Simulation summary

Compound & Symmetry & Case & Functional & Remark & Result & expt. \\
\hline
rhombohedral Hf$_{2}$IrCo$_{3}$ & R-3m, #166 & - & DFT-PBEsol & doubtful: it relaxed to a cell whose proportions differ from the given one's by over 8% & formation energy -0.5 eV/atom & - \\
tetragonal BeCaSnSiP$_{4}$ & I-4, #82 & - & DFT-PBEsol & doubtful & hole mass (harmonic mean over directions) 0.526 m_e & - \\
tetragonal La$_{2}$ScRhZn$_{2}$ & I4/mmm, #139 & - & WC & - & density of states within about 0.4 eV of the Fermi level 0.890 states/eV per atom & - \\
NbPdSi & P63/mmc & - & DFT-r2SCAN & - & resistivity times mean free path, ρλ (along c) 15.66 10⁻¹⁶ Ω m² & - \\
trigonal Ba$_{3}$SnTi$_{2}$O$_{9}$ & P-3m1, #164 & - & DFT-PBEsol & - & volume 13 Å³/atom & - \\
monoclinic BaAs$_{2}$ & P2$_{1}$/m, #11 & using the CaAs$_{2}$ cell parameters & DFT-HSE06 & - & computed band gap 0.0 eV & - \\
hexagonal Mg$_{3}$Cu$_{2}$Ag$_{3}$ & P-62m, #189 & - & SevenNet-0 (machine-learned potential) & - & formation energy -0.1 eV/atom & - \\
orthorhombic Sr$_{2}$PdO$_{4}$ & Cmmm, #65 & - & SevenNet-l3i5 (machine-learned potential) & - & formation energy -1.8 eV/atom & - \\
tetragonal Ta$_{3}$In & P4/mmm, #123 & - & PET-OMAD-S (machine-learned potential) & - & volume 18 Å³/atom & - \\
hexagonal PtSn & - & under biaxial strain of +1.6% in the (11-20) plane & DFT (LDA) & - & computed band gap 0.0 eV & unstrained PtSn (B8_1, P63/mmc): band gap 0 eV (a metal, no gap) \\
monoclinic SrSeF$_{6}$ & C2/m, #12 & - & PET-MAD-S 1.6 (machine-learned potential) & doubtful: it relaxed to a cell whose proportions differ from the given one's by over 8% & volume 18 Å³/atom & - \\
orthorhombic NaHF$_{2}$ & Pnnm, #58 & - & DFT-PBEsol & - & formation energy -2.3 eV/atom & NaHF2 (R-3m): formation enthalpy -920.5 kJ/mol (298.15 K, evaluated thermochemical table) \\
rhombohedral PdPt$_{2}$As$_{2}$ & R-3m, #166 & - & DFT-HSE06 & - & formation energy -0.5 eV/atom & - \\
RhSn2 & Fm-3m & - & DFT-PBEsol & - & lowest optical phonon at the zone centre (negative if imaginary) 143.3 cm⁻¹; electron-phonon coupling constant λ 0.440; electrons' mean free path at 300 K 9.245 nm & - \\
monoclinic YScO$_{4}$ & Cm, #8 & under biaxial strain of +2% in the (010) plane & r2SCANh & - & computed smallest direct gap 5.008 eV & - \\
cubic perovskite SrFeO3 & Pm-3m & - & DFT-r2SCAN & - & density of states within about 0.4 eV of the Fermi level 0.162 states/eV per atom; spin polarisation near the Fermi level 11.48 %; highest zone-centre vibration of the computed cell 535.3 cm⁻¹; largest spin moment on one atom 3.309 μB & ordered moment 2.7 μB (cubic perovskite, for Fe, spiral order, near-stoichiometric oxygen) \\
monoclinic KNaLi$_{2}$Be$_{4}$P$_{4}$ & C2/m, #12 & - & DFT-PBEsol & - & volume 16 Å³/atom & - \\
tetragonal AgBiOSe & P4/nmm, #129 & - & rVV10 & - & computed band gap 0.4 eV & band gap 0.95 eV (powder, diffuse reflectance) \\
orthorhombic Y$_{2}$Te$_{3}$ & Fddd, #70 & - & DFT-r2SCAN & - & lowest optical phonon at the zone centre (negative if imaginary) 36.37 cm⁻¹ & - \\
NbMoCu6 & P4/mmm & - & PBEsol+SOC & - & density of states within about 0.2 eV of the Fermi level 0.442 states/eV per atom & - \\
monoclinic Cs$_{2}$AcLaSe$_{2}$S$_{2}$ & P2/m, #10 & - & DFT-r2SCAN & - & mean electron effective mass 0.57 m_e & - \\
tetragonal FrTl$_{2}$NbS$_{4}$ & I-42m, #121 & under uniaxial strain of -1.6% in the [110] direction & DFT-PBEsol & - & volume 31 Å³/atom & - \\
trigonal Y$_{2}$Pt$_{3}$CuAl$_{2}$ & P3m1, #156 & - & DFT-r2SCAN & - & resistivity from phonons at 300 K (in the basal plane) 18.46 μΩ cm; resistivity from phonons at 300 K (along c) 56.59 μΩ cm; electron-phonon coupling constant λ 0.434; electrons' mean free path at 300 K 6.542 nm & - \\
rhombohedral Lu$_{2}$YAlO$_{6}$ & R-3, #148 & - & DFT-PBEsol & without LO-TO splitting & highest zone-center phonon frequency 652 cm-1 & - \\
cubic AlN & Fm-3m, #225 & under uniaxial strain of +1.6% in the [111] direction & PET-OMAD-S (machine-learned potential) & - & volume 8 Å³/atom & unstrained AlN (P63mc): volume 10.43 Å³/atom (diffraction) \\
tetragonal AgGaZn$_{5}$ & P4/mmm, #123 & - & N12 & - & volume 16 Å³/atom & - \\
tetragonal Cs$_{4}$BaSr$_{3}$Bi$_{4}$ & I-42m, #121 & - & DFT-HSE06 & without LO-TO splitting & highest zone-center phonon frequency 132 cm-1 & - \\
hexagonal TaWIr$_{6}$ & P-6m2, #187 & - & DFT-PBEsol & - & volume 14 Å³/atom & - \\
monoclinic Cs$_{3}$RbAu$_{2}$Bi$_{2}$ & Pm, #6 & - & r2SCAN+SOC & - & formation energy -0.5 eV/atom & - \\
orthorhombic K$_{2}$SrCdBiSb & I2$_{1}$2$_{1}$2$_{1}$, #24 & - & DFT-HSE06 & - & volume 38 Å³/atom & - \\
tetragonal RbAuC$_{2}$ & P4/mmm, #123 & under uniaxial strain of -3% in the [001] direction & DFT-r2SCAN & - & volume 25 Å³/atom & - \\
tetragonal Ta$_{2}$Si & I4/mcm, #140 & under biaxial strain of -1.5% in the (001) plane & DFT-r2SCAN & doubtful & energy relative to the unstrained cell 8.977 meV/atom & - \\